InFeB2O6 (R-3)
functional: PBEsol+U
remark: not the ground state
largest on-site spin moment: 4.200 Bohr magnetons

AlB$_3$P$_2$As$_2$ (Cmm2, No. 35)
functional: r²SCAN-L
volume per atom: 14.9 Å³/atom

PdAuSn (F-43m)
functional: GAM
near-Fermi-level density of states (DOS, window half-width ≈ 0.2 eV): 0.501 states/eV per atom
⟨v$_F$⟩: 8.515 10⁵ m/s
isotropically averaged Drude plasma energy: 6.546 eV
orientation-averaged ρλ product: 9.992 10⁻¹⁶ Ω m²

Sr2RuAlO6 (Fm-3m), +1.5% biaxial strain in the (001) plane
functional: MACE-MPA-0 (machine-learned potential)
remark: not the ground state
volume per atom: 12.0 Å³/atom

Be2Zn5S5Te2 (R3m)
functional: PET-OMat-S (machine-learned potential)
K$_0$: 61 GPa

FeO (P4$_2$/mmc, No. 131), in the CuO lattice
functional: PBEsol
magnetic moment per atom: 1.14 μB/atom

TiAl5Mo3Ni3 (Cmm2)
functional: MACE-MPA-0 (machine-learned potential)
ΔE$_f$: -0.36 eV/atom

SnCdSe$_2$ (Pmmn, No. 59), in the SnZnSe$_2$ lattice
functional: optPBE-vdW
remark: doubtful
optical extinction coefficient at a wavelength of 589 nm: 2.505

Li6Cl2I3Br (P1)
functional: PBEsol
ΔE$_f$: -1.57 eV/atom

tetragonal KN$_3$ (I4/mcm, No. 140), uniaxially strained by -1% along [100]
functional: PBEsol
volume per atom: 16.1 Å³/atom
lab value: unstrained KN3 (I4/mcm): volume = 16.62 Å³/atom (diffraction)

Al$_5$Ge (Cmmm, No. 65)
functional: r²SCAN
lattice constant a: 4.099 Å
cell length b: 12.17 Å
c-axis length: 3.913 Å
density: 3.531 g/cm3
avg. NN distance r$_{NN}$: 2.793 Å

LaPdSi (P-6m2), +1.2% uniaxial strain along [1-100]
functional: PBEsol
volume per atom: 21.8 Å³/atom